First-principles data

| Crystal | Symmetry | experiment | Theory | Result |
|---|---|---|---|---|
| As2Te3 | C2/m | volume 28.35 Å³/atom (300 K, diffraction) | PBE+D4 | volume 28 Å³/atom |
| Cd2ScAsO6 | P4/mmm | - | PBEsol | energy of formation -1.5 eV/atom |
| beta-Ti | - | - | r²SCAN | elastic constant C12 81.66 GPa; elastic constant C44 6.86 GPa; largest spin moment on one atom 1.012 μB |
| GaAl2BNSb3 | Amm2 | - | PBEsol | energy of formation 0.0 eV/atom |